Relaxed structures from a DFT study of P on O's site in Ga2O3 (C2/m)

They can include metastable forms and reference structures, such as a clean host or a free molecule. Learned potentials proposed many of the starting structures, and made any amorphous part.

A periodic cell (Ga32O47P, charge +3), relaxed in DD-RSH-CAM with forces of up to 0.22 eV/Å left:
80
Lattice="7.5168 1.5199 -5.6385 -6.1282 7.5993 -0.0024 4.7396 7.5993 5.6432" pbc="T T T"
O 3.475 6.03 -5.306
Ga 5.386 2.984 -4.592
Ga 5.295 5.995 -4.633
O 7.261 2.974 -4.263
O 1.223 7.576 -4.214
Ga 8.199 4.508 -3.989
Ga 2.21 6.071 -3.953
Ga 2.169 9.108 -3.915
O 5.013 1.456 -3.504
O 4.961 4.461 -3.46
O 5 7.551 -3.48
O 8.697 7.385 -2.419
O 2.831 6.187 -2.175
O 2.461 12.124 -2.218
O 2.564 3.083 -2.129
O 2.591 9.089 -2.147
Ga 4.763 7.085 -1.772
Ga 5.398 4.406 -1.655
Ga -0.72 6.059 -1.708
Ga -0.733 9.058 -1.699
Ga 5.415 13.669 -1.61
Ga 5.498 10.554 -1.515
O 0.327 4.583 -1.404
O 6.243 6.028 -1.425
O 0.278 7.562 -1.392
O 0.29 10.54 -1.387
O 6.438 12.159 -1.335
Ga 8.199 6.034 -1.166
Ga 2.204 10.636 -1.068
Ga 2.262 1.566 -0.954
Ga 2.235 4.569 -0.98
Ga 2.109 7.642 -0.961
P 7.433 9.261 -0.543
O -2.017 6.059 -0.378
O 10.379 9.095 -0.382
O 3.995 13.804 -0.365
O 4.07 4.57 -0.335
O -2.012 9.101 -0.338
O 4.053 10.698 -0.321
O 4.001 7.614 -0.196
O 7.624 7.876 0.249
O 1.994 6.071 0.338
O 1.977 12.267 0.323
O 2.08 3.026 0.439
O -4.043 7.609 0.407
O 1.997 9.151 0.362
O 7.894 10.42 0.485
Ga 3.863 12.231 1.042
Ga 4.135 15.186 1.049
Ga 3.835 6.055 1.129
Ga -2.191 7.597 1.072
Ga 3.79 9.206 1.118
Ga -2.224 10.64 1.144
O -0.351 4.444 1.262
O -0.344 10.743 1.32
O -0.291 7.592 1.405
O 5.812 12.261 1.438
Ga 0.556 5.981 1.507
O 5.708 6.123 1.46
Ga 0.561 9.21 1.52
O 5.638 9.17 1.523
Ga 0.648 12.245 1.626
Ga 6.608 7.646 1.793
Ga 6.601 10.695 1.862
O 3.581 10.739 2.233
O 3.555 13.754 2.166
O 3.576 4.558 2.265
O -2.409 9.064 2.313
O 3.378 7.607 2.476
O 1.258 9.348 3.198
O 1.182 12.255 3.375
O 1.07 15.248 3.492
Ga 1.707 7.594 3.716
Ga 4.032 10.671 4.005
Ga 4.357 7.615 4.105
O 5.107 9.221 4.324
O -1.02 13.612 4.335
Ga 0.827 10.759 4.426
Ga 0.878 13.692 4.625
O 2.622 10.517 5.246

A periodic cell (Ga32O47P, charge +5), relaxed in r2SCAN with forces of up to 0.42 eV/Å left:
80
Lattice="7.5168 1.5199 -5.6385 -6.1282 7.5993 -0.0024 4.7396 7.5993 5.6432" pbc="T T T"
O 3.436 6.078 -5.198
Ga 5.386 3.086 -4.513
Ga 5.295 6.104 -4.493
O 7.278 3.005 -4.338
O 1.144 7.636 -4.26
Ga 2.092 6.105 -3.908
Ga 2.178 9.128 -3.911
O 4.944 1.529 -3.56
O 4.976 4.566 -3.408
O 4.997 7.646 -3.413
O 8.722 7.561 -2.437
O 2.633 12.096 -2.259
O 2.589 3.162 -2.194
O 2.65 6.115 -2.18
O 2.64 9.099 -2.147
Ga -0.776 6.1 -1.767
Ga 5.375 7.553 -1.657
Ga -0.694 9.112 -1.738
Ga 5.248 10.743 -1.73
O 0.253 4.556 -1.596
Ga 5.503 4.561 -1.646
O 0.275 7.568 -1.51
O 6.493 6.117 -1.393
O 0.317 10.612 -1.442
O 6.368 12.165 -1.38
Ga 8.366 6.076 -1.346
O 6.379 9.199 -1.235
Ga 2.317 1.638 -0.993
Ga 2.363 4.64 -0.972
Ga 2.152 7.593 -1.036
Ga 2.168 10.613 -1.036
O 10.411 9.137 -0.581
O -2.015 6.023 -0.361
O -1.984 9.158 -0.391
O 3.967 13.831 -0.421
O 4.225 4.617 -0.303
O 4.064 10.663 -0.331
O 4.198 7.615 -0.236
P 7.108 9.313 0.156
O 7.999 10.54 0.152
O 2.087 6.114 0.321
O 7.932 8.009 0.326
O 2.123 3.118 0.361
O -4.063 7.618 0.381
O 2.025 9.087 0.358
O 2.004 12.109 0.352
Ga 4.114 15.363 0.849
Ga 3.811 12.271 0.9
Ga -2.197 7.626 1.005
Ga 3.846 9.104 0.98
Ga -2.138 10.659 1.046
Ga 4.101 6.102 1.073
O -0.315 4.452 1.225
O 6.025 9.336 1.245
O -0.333 7.562 1.264
O 5.661 12.349 1.32
Ga 0.611 6.011 1.434
O 6.038 6.066 1.465
O -0.273 10.513 1.453
Ga 0.76 2.994 1.603
Ga 0.714 9.004 1.734
Ga 0.696 12.012 1.705
Ga 7.517 7.071 1.918
O 3.206 13.91 2.097
O 3.66 4.609 2.189
O -2.578 9.125 2.158
O 3.856 10.614 2.224
O 3.656 7.641 2.339
Ga 5.844 10.886 2.423
Ga 1.876 7.774 3.453
O 1.279 12.061 3.477
O 1.055 15.24 3.567
Ga 4.543 7.658 4.019
Ga -2.102 12.21 3.957
Ga 3.847 10.687 4.134
O 5.161 9.35 4.194
O -0.981 13.596 4.339
Ga 0.871 13.664 4.721
Ga 0.658 10.767 4.759
O 2.508 10.462 5.307
